First-principles data

* Ga2STe2 (space group #44): r2SCAN+rVV10 modulus of rigidity 20 GPa, tensile modulus 50 GPa
* L12 AuCu3: r2SCAN volume 13 A^3/atom [measured: volume 13.08 Å³/atom (diffraction)]
* Ba2TeSe2 (space group I4/mmm): the RPA on formation and cohesion (on r2SCAN's orbitals) RPA cohesive energy 3.97 eV atom⁻¹, random-phase-approximation (RPA) formation energy -1.86 eV atom⁻¹
* CaNbO4 (space group #14): HSE06 calculated smallest direct band-gap energy Eg,dir 3.87 eV
* copper zinc tin sulphide (Cu2ZnSnS4) (space group #82): HSE06+D3 calculated smallest direct band-gap energy Eg,dir 1.54 eV, calculated E_gap with SO coupling 1.54 eV, theoretical density 4.71 g cm⁻³, E_hull (compound itself excluded from the hull) -19 meV/atom [measured: density 4.6 g/cm³ (tetragonal)]
* F9OPSe (space group #62): r2SCAN+rVV10 theoretical density 3.29 g cm⁻³, E_hull (compound itself excluded from the hull) 134 meV/atom, cohesive energy 3.48 eV atom⁻¹
* I6KNa2Y (space group #146): HSE06 calculated band-gap energy 4.5 eV
* Fe4Sn4Zr3 (space group #62), (111) slab: r2SCAN electron work function 4.1 eV
* potassium magnesium hydride (KMgH3) (space group #221), (100) slab: r2SCAN surface energy σ 0.5 J/m^2
* AlCuSe4Sn (space group #82): r2SCAN+rVV10 bulk modulus K 42 GPa
* Sr2Te3 (space group #2): r2SCAN+rVV10 enthalpy of formation -1.5 eV atom⁻¹
* Be2SeTe (space group #122): AFQMC on cohesion (against r2SCAN+rVV10) change in cohesive energy on going from DFT to auxiliary-field QMC -0.16 eV atom⁻¹
* BaC2O6Zn (space group #146): r2SCAN+rVV10 bulk modulus K 87 GPa
* AsTeTi (space group #71): r2SCAN enthalpy of formation -0.8 eV atom⁻¹
* Ca4YO(BO3)3 (space group Cm): diffusion Monte Carlo on cohesion (with LDA's fixed nodes) cohesive energy E_coh from diffusion quantum Monte Carlo 6.44 eV atom⁻¹
* CaCu2S2 (space group #164): r2SCAN volume 17 A^3/atom
* RbUO3 (space group Pm-3m): HSE06 calculated band-gap energy 3.7 eV
* AgCs2NbS4 (space group #70): r2SCAN+rVV10 volume 32 A^3/atom [measured: volume 32.21 Å³/atom (diffraction)]
* CuB4O7 (space group Cmcm): HSE06 net magnetic moment μ 0.0 μ_B/atom
* Mg2Th3Zn9 (space group #71): r2SCAN theoretical density 8.11 g cm⁻³, E_hull (compound itself excluded from the hull) 5 meV/atom, cohesive energy 2.75 eV atom⁻¹, Fermi-level density of states 0.44 per eV per atom
* AgCoF6 (space group #2): derived from the RPA on the spins' coupling (on r2SCAN+U's orbitals) (remark: too small to rank the orders) ΔE_RPA = E(FM) − E(lowest antiparallel order) -1 meV per magnetic atom
* anhydrous calcium sulfate (CaSO4) (space group #62): HSE06 calculated smallest direct band-gap energy Eg,dir 7.57 eV
* MgS2Zn (space group #33): the RPA on formation and cohesion (on r2SCAN's orbitals) random-phase-approximation (RPA) formation energy -1.36 eV atom⁻¹, RPA cohesive energy 3.35 eV atom⁻¹
* Au5Sc3 (space group #123): r2SCAN modulus of rigidity 47 GPa, tensile modulus 125 GPa
* Ni7Pd (space group #225): r2SCAN net magnetic moment μ 0.7 μ_B/atom
* Nb3Mo2 (space group I4/mmm): r2SCAN net magnetic moment μ 0.0 μ_B/atom
* Br4MgNa2 (space group #65): r2SCAN net magnetic moment μ 0.0 μ_B/atom
* ditin trioxide (Sn2O3) (space group #148): r2SCAN+rVV10 modulus of rigidity 24 GPa, tensile modulus 59 GPa
* Cu2GaSr (space group #166): r2SCAN bulk modulus K 61 GPa
* AsMgPSi (space group #24): r2SCAN theoretical density 2.98 g cm⁻³, E_hull (compound itself excluded from the hull) 5 meV/atom, cohesive energy 3.63 eV atom⁻¹
* Na6OTe2 (space group P-3m1): the RPA on formation and cohesion (on r2SCAN's orbitals) RPA cohesive energy 2.67 eV atom⁻¹, random-phase-approximation (RPA) formation energy -1.23 eV atom⁻¹
* InO8V3 (space group #1): r2SCAN+U theoretical density 4.41 g cm⁻³, E_hull (compound itself excluded from the hull) 88 meV/atom